Computed values

| crystal | space group | system | functional | remark | volume per atom [A^3/atom] | lab value |
|---|---|---|---|---|---|---|
| Hg5ZnSe5Te | Pmm2, #25 | - | SevenNet-l3i5 (machine-learned potential) | - | 30.6 | - |
| Al3NbO7 | Pnma | - | r2SCAN meta-GGA | - | 12.7 | - |
| Be2ZnSe2Te | I-4m2, #119 | - | DFT (PBEsol) | - | 20.4 | - |
| W2Mo2CrC5 | Cm, #8 | - | r2SCAN meta-GGA | - | 10.0 | - |
| W2Pt2AlCu | P2_1/m, #11 | under biaxial strain of -3% in the (001) plane | r2SCAN meta-GGA | - | 14.3 | - |
| NbP2 | C2/m, #12 | under biaxial strain of -3% in the (010) plane | r2SCAN meta-GGA | - | 15.5 | - |
| Pt3SSe3Te2 | Cm, #8 | under biaxial strain of +1% in the (001) plane | rev-vdW-DF2 | - | 22.6 | - |
| CaAuZn2Ge | I4mm, #107 | - | PET-OMat-S (machine-learned potential) | - | 19.9 | - |
| double perovskite Ba2CuOsO6 | - | - | SevenNet-l3i5 (machine-learned potential) | doubtful | 14.1 | - |
| Co4CuSe8 | F-43m, #216 | - | r2SCAN meta-GGA | - | 18.5 | - |
| MgVPO6 | Cm, #8 | - | PET-OMat-S (machine-learned potential) | - | 12.8 | - |
| Sr2NiReO6 | I4/m | - | DFT (PBEsol) | doubtful | 12.0 | volume = 12.17 Å³/atom (diffraction) |
| NiInSn | P4mm, #99 | at a pressure of 4 GPa | SevenNet-l3i5 (machine-learned potential) | - | 19.1 | - |
| Sr2FeAsO6 | I4/m, #87 | spin polarisation off | DFT (PBEsol) | - | 11.0 | - |
| V2Nb2CN | P3m1, #156 | - | DFT (PBEsol) | - | 12.1 | - |
| Hf2Sn3S2Se8 | P3m1 | +1.5% biaxial strain in the (0001) plane | PET-MAD-S 1.6+D3(BJ) (machine-learned potential) | - | 25.7 | - |